Simulation summary

Q: What does r²SCAN give for K3Cu4Se4 (potassium copper selenide) in C2/m?
A: The volume is 24 Å³ per atom.

Task: estimate the r²SCAN, static, by perturbation theory result for MgInGaSe4 (magnesium indium gallium selenide) in I-4.
Answer: max. static d_eff (all polarizations parallel) 33.70 pm/V and powder-averaged static SHG coefficient 24.67 pm/V

Q: What does r²SCAN give for HoPd2Ge2 in I4/mmm?
A: The density ρ is 9.64 g cm⁻³, the ΔE vs. competing phases is -5 meV atom⁻¹ and the density of states at the Fermi level is 0.47 per eV per atom.

Q: What does r²SCAN give for alpha-LiGaO2 in R-3m?
A: The volume is 9 Å³ per atom.
When LiGaO2 (Pna21) is measured, the volume is 10.75 Å³/atom (diffraction).

Q: What does r²SCAN+rVV10 give for MoO3·2H2O in P1?
A: The density ρ is 2.81 g cm⁻³, the ΔE vs. competing phases is 15 meV atom⁻¹ and the atomization energy per atom is 4.42 eV per atom.
Measurements on H2MoO4(H2O)1 (P21/c) find a density of 3.124 g/cm³ (given as specific gravity).

Q: What does r²SCAN+rVV10 give for CaHgO2 (calcium mercury oxide) in R-3m?
A: The density ρ is 6.68 g cm⁻³ and the atomization energy per atom is 4.12 eV per atom.

Q: What does r²SCAN give for LiCu5Br6 (lithium copper bromide) in P3m1 (remark: or more)?
A: The maximum eigenvalue of the hole effective-mass tensor is 50 m_e.

Q: What does r²SCAN give for Ca3Pt in Cmcm?
A: The net magnetization is 0.0 μ_B/atom.

Q: What does GGA-PBEsol give for LuZrTcZn in P4mm?
A: The logarithmic average phonon frequency ω_log is 13.8 meV, the London penetration depth λ_L in the clean limit is 50 nm, the coherence length ξ of the defect-free superconductor is 950 nm and the λ⟨ω²⟩ is 114 meV².

Task: estimate the r²SCAN+rVV10 result for intermetallic NaLi2Bi in Fm-3m.
Answer: E_f -0.6 eV per atom

Task: estimate the r²SCAN+rVV10 result for tellurium tetraiodide in I4/mmm.
Answer: E_f 0.0 eV per atom
Experimentally, TeI4 (phase not stated) has a formation enthalpy of -42 kJ/mol (298 K, e.m.f. of galvanic cells).

Q: What does PBEsol, with HSE06's band energies give for sodium hydride in P63/mmc (carriers: holes)?
A: The μ_p along the axis of maximum hole mobility, from full matrix elements is 77 cm² V⁻¹ s⁻¹, the μ_p in the basal plane of a uniaxial (tetragonal, trigonal or hexagonal) crystal is 41 cm² V⁻¹ s⁻¹, the μ_p ∥ c (uniaxial crystal) is 77 cm² V⁻¹ s⁻¹, the weighted hole mobility μ(m*_DOS/m_e)^(3/2) is 120 cm² V⁻¹ s⁻¹, the hole momentum relaxation time is 32 fs and the relative contribution of acoustic modes to the resistivity of holes, to the nearest 5% is 15 %.